Calculated properties

We ran SCAN on VO2 (space group P42/mnm) (on the lattice of NbO2) and found that its net magnetic moment is 0.33 μB/atom.

We ran DFT-r2SCAN on Cu$_{3}$MnSb$_{2}$ (space group P4mm) (remark: doubtful: it includes the strain energy of another functional's geometry) and found that its formation energy is -0.02 eV/atom.

We ran AM05 on Ba$_{3}$SrTa$_{2}$O$_{9}$ (space group P$\bar{3}$m1) (-2% biaxial strain in the (11-20) plane) and found that its volume is 15.1 Å³/atom. Experimentally, unstrained Ba3SrTa2O9 (P63/mmc) has a volume of 16.34 Å³/atom (diffraction).

We ran DFT-PBE on SrAg2Si2 (space group I4/mmm) and found that its calculated band gap is 0.00 eV.